Simulation summary

[DFT-r2SCAN] ordered K2AgAs0.5P0.5 in Amm2, superlattice with a 1 + 1 repeat: D_calc = 3.430 g cm⁻³, mean NN distance = 2.917 Å, lattice parameter a = 5.976 Å, b = 9.910 Å, lattice parameter c = 7.816 Å, average nearest-neighbor distance around As (CN = 2) = 2.541 Å
[DFT-PBEsol] Y-Ni-Co compound YNiCo in Imma: D_calc = 7.813 g cm⁻³, mean NN distance = 2.609 Å, lattice parameter a = 4.883 Å, b = 5.010 Å, lattice parameter c = 7.177 Å, average nearest-neighbor distance around Ni (CN = 6) = 2.505 Å
[DFT-PBEsol] Cr-Mo compound CrMo in Cmmm, superlattice with a 1 + 1 repeat: D_calc = 9.166 g cm⁻³, mean NN distance = 2.567 Å, lattice parameter a = 3.012 Å, b = 4.281 Å, lattice parameter c = 4.157 Å, average nearest-neighbor distance around Cr (CN = 8) = 2.592 Å
[DFT-PBEsol] SnGeSi4 in I-4m2, superlattice with a 1 + 1 repeat: D_calc = 3.725 g cm⁻³, mean NN distance = 2.414 Å, lattice parameter a = 3.992 Å, lattice parameter c = 16.99 Å, average nearest-neighbor distance around Ge (CN = 4) = 2.420 Å, average nearest-neighbor distance around Sn (CN = 4) = 2.550 Å
[DFT-PBE] Hf-Nb compound Hf5Nb in Cm: D_calc = 12.48 g cm⁻³, mean NN distance = 3.071 Å, lattice parameter a = 11.54 Å, b = 3.156 Å, lattice parameter c = 7.431 Å, β angle of the conventional unit cell = 104.3 degrees
[DFT-PBEsol] Cd2MgZnAs2I2 in Pm, 2 + 2 superlattice: D_calc = 4.760 g cm⁻³, mean NN distance = 2.575 Å, lattice parameter a = 8.973 Å, b = 4.440 Å, lattice parameter c = 12.58 Å, β angle of the conventional unit cell = 90.11 degrees
[DFT-PBE] Ag-Pt compound AgPt in Pmmm, superlattice with a 3 + 3 repeat: D_calc = 15.23 g cm⁻³, mean NN distance = 2.803 Å, lattice parameter a = 2.827 Å, b = 4.029 Å, lattice parameter c = 8.698 Å, average nearest-neighbor distance around Ag (CN = 12) = 2.877 Å
[PBE+D3(BJ)] HfSeS in P3m1, superlattice with a 1 + 1 repeat: D_calc = 7.009 g cm⁻³, mean NN distance = 2.583 Å, lattice parameter a = 3.660 Å, lattice parameter c = 5.913 Å, average nearest-neighbor distance around Se (CN = 3) = 2.671 Å, average nearest-neighbor distance around S (CN = 3) = 2.540 Å
[DFT-PBEsol] Ir-Pd compound IrPd in Pmmn, superlattice with a 2 + 2 repeat: D_calc = 17.39 g cm⁻³, mean NN distance = 2.656 Å, lattice parameter a = 2.728 Å, b = 3.828 Å, lattice parameter c = 5.458 Å, average nearest-neighbor distance around Pd (CN = 12) = 2.733 Å
[DFT-PBE] ordered In0.5Ga0.5P0.5Sb0.5 in Pmm2: D_calc = 4.982 g cm⁻³, mean NN distance = 2.559 Å, lattice parameter a = 4.253 Å, b = 4.316 Å, lattice parameter c = 6.124 Å, average nearest-neighbor distance around Sb (CN = 4) = 2.730 Å
[DFT-PBE] ordered Al0.25In0.25Ga0.5Sb in P-4m2, superlattice with a 1 + 1 repeat: D_calc = 5.035 g cm⁻³, mean NN distance = 2.723 Å, lattice parameter a = 4.474 Å, lattice parameter c = 12.66 Å, average nearest-neighbor distance around In (CN = 4) = 2.835 Å, average nearest-neighbor distance around Al (CN = 4) = 2.712 Å
[DFT-PBE] Nb-W compound NbW in P4/mmm, superlattice with a 3 + 3 repeat: D_calc = 13.51 g cm⁻³, mean NN distance = 2.794 Å, lattice parameter a = 3.231 Å, lattice parameter c = 9.777 Å, average nearest-neighbor distance around W (CN = 8) = 2.782 Å, average nearest-neighbor distance around Nb (CN = 8) = 2.831 Å
[DFT-PBEsol] ordered Hf0.5Ti0.5O2 in P-4m2: D_calc = 7.845 g cm⁻³, mean NN distance = 1.977 Å, lattice parameter a = 3.467 Å, lattice parameter c = 5.113 Å, average nearest-neighbor distance around Ti (CN = 4) = 1.953 Å; vs expt.: Hf0.5Ti0.5O2 (Pbcn): density = 7.21 g/cm³
[DFT-PBEsol] ZrSi2CGe2 in Imm2: D_calc = 4.566 g cm⁻³, mean NN distance = 2.181 Å, lattice parameter a = 3.154 Å, b = 3.878 Å, lattice parameter c = 18.11 Å, average nearest-neighbor distance around Zr (CN = 2) = 2.182 Å
[DFT-PBE] Ti2Ta2CN in Cmm2, superlattice with a 2 + 2 repeat: D_calc = 10.06 g cm⁻³, mean NN distance = 2.109 Å, lattice parameter a = 7.069 Å, b = 7.260 Å, lattice parameter c = 6.222 Å, average nearest-neighbor distance around N (CN = 6) = 2.124 Å
[DFT-PBEsol] ordered Ge0.5Sn0.25Si0.25O2 in P1, superlattice with a 1 + 1 repeat: D_calc = 3.821 g cm⁻³, mean NN distance = 1.731 Å, lattice parameter a = 4.933 Å, b = 5.012 Å, lattice parameter c = 7.382 Å, average nearest-neighbor distance around Si (CN = 4) = 1.643 Å
[DFT-PBE] rutile-type WO2: D_calc = 10.56 g cm⁻³, mean NN distance = 1.984 Å, lattice parameter a = 5.008 Å, lattice parameter c = 2.707 Å, average nearest-neighbor distance around W (CN = 6) = 2.036 Å; vs expt.: WO2 (P21/c): density = 10.8 g/cm³
[DFT-PBEsol] In2GaAlAs2P2 in Cm, 2 + 2 superlattice: D_calc = 4.648 g cm⁻³, mean NN distance = 2.437 Å, lattice parameter a = 13.55 Å, b = 4.081 Å, lattice parameter c = 7.061 Å, β angle of the conventional unit cell = 100.1 degrees
[DFT (LDA)] ordered In0.5Ga0.5BPSb in P3m1, superlattice with a 2 + 2 repeat: D_calc = 5.365 g cm⁻³, mean NN distance = 2.161 Å, lattice parameter a = 3.782 Å, lattice parameter c = 25.57 Å, average nearest-neighbor distance around Ga (CN = 4) = 2.409 Å, average nearest-neighbor distance around In (CN = 4) = 2.526 Å
[DFT-PBE] A-type Lu2O3 in P-3m1: D_calc = 10.42 g cm⁻³, mean NN distance = 2.217 Å, lattice parameter a = 3.564 Å, lattice parameter c = 5.763 Å, average nearest-neighbor distance around Lu (CN = 7) = 2.321 Å; vs expt.: Lu2O3 (Mn2O3 type, Ia-3): density = 9.423 g/cm³ (293 K, X-ray)
[DFT-PBEsol] ordered PbHf0.5Ti0.5N2 in Cm, superlattice with a 1 + 1 repeat: D_calc = 8.707 g cm⁻³, mean NN distance = 2.032 Å, lattice parameter a = 9.749 Å, b = 6.022 Å, lattice parameter c = 5.406 Å, β angle of the conventional unit cell = 123.1 degrees
[DFT-PBEsol] ordered Ge0.5Si0.5O2 in Pmn21: D_calc = 5.307 g cm⁻³, mean NN distance = 1.811 Å, lattice parameter a = 2.779 Å, b = 8.638 Å, lattice parameter c = 4.294 Å, average nearest-neighbor distance around Ge (CN = 6) = 1.876 Å
[DFT-r2SCAN] ordered Mo0.5W0.5GeSi in Cmm2, superlattice with a 2 + 2 repeat: D_calc = 9.357 g cm⁻³, mean NN distance = 2.619 Å, lattice parameter a = 4.624 Å, b = 7.996 Å, lattice parameter c = 9.239 Å, average nearest-neighbor distance around W (CN = 10) = 2.663 Å
[DFT-PBEsol] ordered In0.25Ga0.25Al0.5P in R3m, superlattice with a 1 + 1 repeat: D_calc = 3.493 g cm⁻³, mean NN distance = 2.379 Å, lattice parameter a = 3.932 Å, lattice parameter c = 38.60 Å, average nearest-neighbor distance around In (CN = 4) = 2.493 Å, average nearest-neighbor distance around Ga (CN = 4) = 2.386 Å
[DFT-PBE] Bi4O4TeS in P4/nmm, superlattice with a 2 + 2 repeat: D_calc = 8.995 g cm⁻³, mean NN distance = 2.547 Å, lattice parameter a = 3.943 Å, lattice parameter c = 25.16 Å, average nearest-neighbor distance around Te (CN = 22) = 3.777 Å, average nearest-neighbor distance around S (CN = 22) = 3.605 Å
[DFT-r2SCAN] ordered Hf0.5Ti0.5Ta0.5Nb0.5N2 in P2, superlattice with a 2 + 2 repeat: D_calc = 10.82 g cm⁻³, mean NN distance = 2.157 Å, lattice parameter a = 5.379 Å, b = 6.185 Å, lattice parameter c = 5.422 Å, β angle of the conventional unit cell = 108.8 degrees
[DFT-r2SCAN] ordered RhSi0.5Ge0.5 in Pmc21, superlattice with a 3 + 3 repeat: D_calc = 8.835 g cm⁻³, mean NN distance = 2.417 Å, lattice parameter a = 9.737 Å, b = 6.358 Å, lattice parameter c = 5.584 Å, average nearest-neighbor distance around Ge (CN = 8) = 2.610 Å
[PBE+D3(BJ)] niobium molybdenum selenide (NbMoSe4) in P-6m2: D_calc = 6.871 g cm⁻³, mean NN distance = 2.558 Å, lattice parameter a = 3.347 Å, lattice parameter c = 12.58 Å, average nearest-neighbor distance around Se (CN = 3) = 2.558 Å
[DFT (LDA)] K2ClI in R-3m: D_calc = 2.976 g cm⁻³, mean NN distance = 3.163 Å, lattice parameter a = 4.543 Å, lattice parameter c = 22.53 Å, average nearest-neighbor distance around I (CN = 6) = 3.367 Å
[DFT-r2SCAN] ordered TaMo0.5W0.5N2 in P-6m2, superlattice with a 1 + 1 repeat: D_calc = 13.78 g cm⁻³, mean NN distance = 2.197 Å, lattice parameter a = 2.906 Å, lattice parameter c = 11.50 Å, average nearest-neighbor distance around Mo (CN = 6) = 2.216 Å, average nearest-neighbor distance around W (CN = 6) = 2.193 Å
[PBE+D3(BJ)] 1T-HfS2 in P-3m1: D_calc = 6.229 g cm⁻³, mean NN distance = 2.541 Å, lattice parameter a = 3.605 Å, lattice parameter c = 5.746 Å, average nearest-neighbor distance around S (CN = 3) = 2.541 Å; vs expt.: density = 6.03 g/cm³ (hexagonal, theoretical density), a = 3.63, c = 5.854 Å (1T)
[DFT-PBE] Au2Pd3 in Immm: D_calc = 14.51 g cm⁻³, mean NN distance = 2.829 Å, lattice parameter a = 2.846 Å, b = 4.012 Å, lattice parameter c = 14.29 Å, average nearest-neighbor distance around Au (CN = 12) = 2.850 Å